compound, symmetry, case, method, remark, result, measured
NiSi, #59, +3.6% uniaxial strain along [010], DFT (PBE), -, N(E) within ~0.2 eV of EF 0.287 states/eV per atom; average vF 5.610 10⁵ m/s; elastic strain energy 2.960 meV atom⁻¹; uniaxial tensile stress (negative in compression) 2.643 GPa, -
NiCsCl3, #194, "+2.4% uniaxial strain along [0001], other dimensions held", r²SCANh, -, maximum spin magnetic moment on a single atom 1.641 μB, "unstrained NiCsCl3 (P63/mmc): ordered moment = 1.1 μB (for Ni, neutron diffraction)"
TiSSe, -, "two-dimensional crystal, -2.4% biaxial strain in its plane", PET-OMAD-S (machine-learned potential), -, elastic strain energy 9.636 meV atom⁻¹; mean normal membrane stress (tension positive) -2.064 N/m, -
ordered Cd0.25Zn0.75O, #215, -, DFT (LDA), doubtful: the gap is so narrow that the bands may be inverted, directional harmonic mean hole mass ⟨1/mh*⟩⁻¹ 0.178 mₑ, -